Simulation summary

hcp rhodium (space group P63/mmc, No. 194) | PET-MAD-S 1.6 (machine-learned potential) | atomic volume 13.8 A^3/atom; vs measured: Rh (Fm-3m): volume 13.75 Å³/atom (diffraction)
triclinic Ag4Zn2Si2S7O (space group P1, No. 1) | HSE06@PBE | computed VBM–CBM gap 2.78 eV